Simulation summary

crystal; symmetry; method; volume [Å³/atom]; expt.
β-GaSe; -; HSE06+D3; 24; volume = 24.24 Å³/atom (diffraction)
Mg₃Cu₂Si; P3̄m1; r2SCAN; 16; -
Li₂SnV₃O₈; Cc; r2SCAN+U; 10; -
PbLaMgOsO6; R3; r2SCAN; 12; -
Sr2Pb2CuFeO6; Pnc2; r2SCAN+U; 16; volume = 15.34 Å³/atom (diffraction)
TaNb2Os4Ir; Cmmm; r2SCAN; 16; -
Rb₂NaCuCl₆; P3̄m1; r2SCAN+rVV10; 27; -
YCdGe; P6̄2m; PBE; 23; -
Li3NiOF3; P4/mmm; r2SCAN+U; 8; -
K₅NiGe₂O₈; P1̄; r2SCAN+U; 18; -
Li2Hg2O2BrCl; Pmma; PBE; 20; -
CsYbCl3; Pm-3m; PBE; 33; -